PBE gives BaSrW2O6 [P4/mmm] a computed band gap of 0.00 eV.
B3LYP predicts that BaSrCa$_2$N$_2$Cl$_2$ [R3m, rhombohedral] (m/n superlattice, m = 2, n = 2) has a computed band gap of 2.63 eV.
revPBE predicts that HfZrW$_2$N$_4$ [P$\bar{6}$m2, hexagonal] (m/n superlattice, m = 1, n = 1) has a computed band gap of 0.00 eV.
r2SCAN+rVV10 gives a sheet of Bi2SSe2 (two layers, parallel, Se over S) a computed band gap of 0.75 eV.
HSE06@PBE gives anatase-type zirconium dioxide [I4$_1$/amd, tetragonal] a computed band gap of 5.89 eV. In experiments on ZrO2 (phase not stated), the band gap is 5.8 eV (gate oxide).
HSE06+D3(BJ) predicts that a 2D sheet of InGaS$_2$ (bilayer, parallel stacking, S over Ga) has a computed band gap of 2.27 eV.
HSE06@PBE gives a 2D sheet of In$_2$SeS (two stacked monolayers, same orientation, selenium over hollow sites) a computed band gap of 1.80 eV.
WC predicts that Co$_2$AgZn [C2/m, monoclinic] has a computed band gap of 0.00 eV.
LDA predicts that ZrTiSe$_4$ [P$\bar{3}$m1, trigonal] (m/n superlattice, m = 1, n = 1) has a computed band gap of 0.00 eV.
PBEsol gives PdNiZn$_2$ [Pmmm, orthorhombic] a computed band gap of 0.00 eV.
HSE06+D3(BJ) gives a sheet of Bi2S3 a computed band gap of 1.76 eV.
LAK predicts that wurtzite mercuric telluride has a computed band gap of 0.00 eV. As measured, HgTe (F-43m) has a band gap of 0.0 eV (300 K).
PBEsol predicts that Al2 As3 Ga1 In1 Sb1 [P1] (superlattice, 1/1 stacking) has a computed band gap of 0.56 eV.
HSE03 predicts that HfCrCN [P3m1, trigonal] (remark: not the ground state) has a computed band gap of 0.00 eV.
LDA predicts that WMoSe$_2$S$_2$ [P3m1, trigonal] (m/n superlattice, m = 4, n = 4) has a computed band gap of 0.60 eV. Measurements on WMoSe2S2 (alloy, P63/mmc) find an optical gap of 1.74 eV (nanostructure, UV-Vis absorbance).
PBE gives InGa$_2$N$_3$ [Imm2, orthorhombic] a computed band gap of 0.57 eV.
r2SCAN predicts that CsSnClIBr [P4/mmm, tetragonal] (m/n superlattice, m = 2, n = 2) has a computed band gap of 0.40 eV.
HSE06@PBE predicts that Li$_2$SrTaNbO$_7$ [P4/mmm, tetragonal] (m/n superlattice, m = 2, n = 2) has a computed band gap of 3.52 eV.
r2SCAN gives SiGe [I$\bar{4}$m2, tetragonal] (m/n superlattice, m = 3, n = 3) a computed band gap of 0.67 eV. Experiment gives Si0.5Ge0.5 (alloy, amorphous) an optical gap of 1.43 eV (film, hydrogenated a-Si,Ge:H, about 50 at.% Ge, magnetron sputtered, Tauc plot).
PBEsol gives a sheet of GeBi2Te4 (two layers, parallel, Te over Te) a computed band gap of 0.00 eV.
PBEsol predicts that FeSeS [P2$_1$2$_1$2, orthorhombic] (m/n superlattice, m = 2, n = 2) has a computed band gap of 0.44 eV.
LDA gives a 2D sheet of BiSbSeTe$_2$ (bilayer, parallel stacking, Te over Sb) a computed band gap of 0.51 eV.
PBE+D3(BJ) predicts that a 2D sheet of tungsten disulphide (WS$_2$) (bilayer, parallel stacking, S over W) has a computed band gap of 1.36 eV.
PBE+D3(BJ) predicts that a 2D sheet of molybdenum disulphide (MoS$_2$) (bilayer, parallel stacking, S over Mo) has a computed band gap of 1.19 eV.